Computed values

* Sn3HgSe4 (R-3m): DFT-r2SCAN computed electronic band gap 0.00 eV
* Mo3Sn (No. 223), on the lattice of Nb3Sn: LAK computed electronic band gap 0.00 eV
* GaYO3 (No. 156): HSE06@PBE computed electronic band gap 2.93 eV
* TiSiC2 (No. 160), +1% uniaxial strain along [0001]: DFT (LDA) computed electronic band gap 1.17 eV
* BaHF (F-43m), on the lattice of SrHF: PBE0 computed electronic band gap 5.53 eV
* CsPbBr3 (Pm-3m), on the lattice of CsPbI3: DFT-r2SCAN computed electronic band gap 2.59 eV
* ordered Sc0.5In0.5N (No. 123): DFT (LDA) computed electronic band gap 0.59 eV
* RbNbF3 (No. 221), at 16 GPa: DFT-PBE computed electronic band gap 0.00 eV
* ordered Si0.5Ge0.5 (No. 44), -2.25% biaxial strain in the (100) plane, other dimensions held: HSE06@PBE computed electronic band gap 0.81 eV [measured: Si0.5Ge0.5 (alloy, amorphous): optical gap 1.43 eV (film, hydrogenated a-Si,Ge:H, about 50 at.% Ge, magnetron sputtered, Tauc plot)]
* ordered Mg0.5Cd0.5Se (No. 160), +1% biaxial strain in the (10-10) plane: PBE0@PBE computed electronic band gap 2.65 eV
* MnFe2Co (No. 65), +4.5% biaxial strain in the (100) plane: rVV10 computed electronic band gap 0.00 eV
* InAlO3 (No. 155): DFT (LDA) computed electronic band gap 2.53 eV
* Cd5HgS3Se3 (No. 8): HSE06@PBE computed electronic band gap 1.37 eV
* Pb2SbNbO6 (Pmm2): HSE06@PBE computed electronic band gap 1.31 eV
* ordered NbAs0.75P0.25 (No. 5), +1.6% biaxial strain in the (010) plane: optB88-vdW computed electronic band gap 0.00 eV
* Se (No. 152), +2% biaxial strain in the (0001) plane: GLLB-SC computed electronic band gap 1.16 eV [measured: unstrained Se (P3121): band gap 1.8 eV (0 K)]
* W2SSe3, sheet: GFN1-xTB (tight binding) computed electronic band gap 2.08 eV
* kieserite-type MgH2SeO5, -3% uniaxial strain along [010]: HSE06@PBE computed electronic band gap 5.45 eV
* BiSbO4 (No. 65), +1.6% biaxial strain in the (001) plane, other dimensions held: HSE06@PBE computed electronic band gap 1.90 eV
* VMnZn6 (No. 123), -0.8% biaxial strain in the (001) plane: DFT-PBEsol (remark: doubtful) computed electronic band gap 0.00 eV
* ScLuAl2O6 (No. 164), +0.75% shear strain between [0001] and [1-100]: DFT-PBE computed electronic band gap 4.01 eV
* zinc-blende GaN (No. 216), +1% biaxial strain in the (110) plane: HSE06@PBE computed electronic band gap 2.84 eV [measured: unstrained GaN (zincblende, F-43m): band gap 3.3 eV (0 K)]
* SnSSe (No. 187): revPBE computed electronic band gap 0.00 eV [measured: SnSSe (alloy, P-3m1): band gap 1.59 eV (nanostructure, diffuse reflectance)]
* ScTaInC (No. 186): DFT-PBEsol computed electronic band gap 0.00 eV
* VSn2S5Se (P3m1), -0.8% uniaxial strain along [1-100]: HSEsol computed electronic band gap 0.00 eV
* gamma-TiH (No. 131), +2.4% biaxial strain in the (001) plane: DFT-r2SCAN computed electronic band gap 0.00 eV
* ordered Cd3Sb1.5As0.5 (No. 166): r2SCAN+rVV10 computed electronic band gap 0.00 eV
* WMo3C4 (Imm2), +1.5% shear strain between [001] and [010]: DFT-PBEsol computed electronic band gap 0.00 eV
* CuGaCd (No. 47): DFT (LDA) computed electronic band gap 0.00 eV
* Sr2ZrHfO6 (No. 123): HSE06@PBE computed electronic band gap 5.30 eV
* ScPSe2Te2 (No. 187): rev-vdW-DF2 computed electronic band gap 0.00 eV
* Pb2Hg3S4Se (No. 44): DFT-PBE computed electronic band gap 0.69 eV